Simulation summary

ordered Cd0.5Zn0.5O (Pmc2_1, #26), +1.5% biaxial strain in the (010) plane by DFT (PBEsol) → minimum optical phonon frequency ω_min at the Γ point (imaginary modes negative) 58.26 cm⁻¹
WMo3 (P2/m), +4.5% uniaxial strain along [100] by DFT (PBEsol) → volume per atom 15.7 Å^3/atom
Ba2PbO4 (Pbam) by RPBE → volume per atom 19.5 Å^3/atom [lab value: Ba2PbO4 (I4/mmm): volume 17.44 Å³/atom (diffraction)]
CdZnTe2 (P3m1) by DFT (PBEsol) → volume per atom 31.1 Å^3/atom
ordered ZrSi0.5Ge0.5 (Pmn2_1, #31), -2% biaxial strain in the (001) plane by PET-OMat-S (machine-learned potential) → volume per atom 17.9 Å^3/atom
ordered NiGe0.25Si0.75 (R3, #146), -3.6% biaxial strain in the (0001) plane, other dimensions held by DFT (PBE) → electronic density of states near the Fermi level (within about 0.2 eV) 0.348 states/eV per atom, energy difference ΔE with respect to the unstrained lattice 40.58 meV per atom, average in-plane stress (σxx + σyy)/2 (tensile > 0) -16.57 GPa
MoSeTe (P63mc) by PBE+D3(BJ) → minimum optical phonon frequency ω_min at the Γ point (imaginary modes negative) 31.37 cm⁻¹
CsCl-type MnHg (Pm-3m), +3% biaxial strain in the (111) plane by DFT (PBE) → electronic density of states near the Fermi level (within about 0.4 eV) 0.632 states/eV per atom, largest atomic spin magnetic moment 3.893 μB, average in-plane stress (σxx + σyy)/2 (tensile > 0) 4.311 GPa [lab value: unstrained MnHg (Pm-3m): ordered moment 3.7 μB (powder, for Mn, neutron diffraction)]
SrI2 (Pnma, #62), -0.75% uniaxial strain along [100] by PET-MAD-S 1.6 (machine-learned potential) → volume per atom 43.2 Å^3/atom [lab value: unstrained SrI2 (Pnma): volume 42.38 Å³/atom (diffraction)]
Ca2HfZrS6 (R3) by B3LYP → calculated direct gap Eg,dir 2.877 eV
C15 CaAl2 (Fd-3m), +3% biaxial strain in the (001) plane by WC → electronic density of states near the Fermi level (within about 0.2 eV) 0.465 states/eV per atom
SrCeH6 (R-3m, #166) by DFT (PBEsol) → volume per atom 9.9 Å^3/atom
Sc4Se3S (Pm-3m) by rev-vdW-DF2 → volume per atom 19.6 Å^3/atom
NaCl-type TbSe by HSE06 hybrid DFT → magnetic moment 3.03 μB/atom
antiperovskite CdCNi3 (Pm-3m) by DFT-LDA → formation energy from the elements -0.05 eV atom⁻¹
GdAu2 (P6/mmm), at 3 GPa by DFT (PBEsol) → B0 110 GPa
Ca2CdSb (Amm2, #38) by PBE+D3(BJ) (remark: doubtful: it includes the strain energy of another functional's geometry) → formation energy from the elements -0.70 eV atom⁻¹
ThSb2 (P4/nmm, #129) by MACE-MPA-0 (machine-learned potential) → volume per atom 29.8 Å^3/atom [lab value: volume 28.97 Å³/atom (diffraction)]
ZnS (F-43m), on the lattice of ZnSe by DFT (PBEsol) → static k value 11.8 [lab value: unstrained ZnS (sphalerite, F-43m): static permittivity 8.3 (mineral)]
Ag3Cu3Sn2 (Pm, #6), +1.5% biaxial strain in the (001) plane, other dimensions held by DFT (PBEsol) → calculated band gap 0.00 eV
Sr2TiIrO6 (P4/mbm, #127) by DFT (PBE) → volume per atom 12.3 Å^3/atom
As2OTe2 (P4/nmm, #129), at 6 GPa by PBE+D3(BJ) (remark: doubtful) → electronic density of states near the Fermi level (within about 0.2 eV) 0.137 states/eV per atom
ordered AlP0.25Sb0.75 (Pmm2, #25), -1% biaxial strain in the (001) plane by revPBE+D3 → CBM effective mass 0.23 mₑ
ordered Mg0.5Hg0.5S (R3m, #160) by PET-MAD-S 1.6 (machine-learned potential) (remark: without LO-TO splitting) → highest optical phonon frequency at Γ 332 cm⁻¹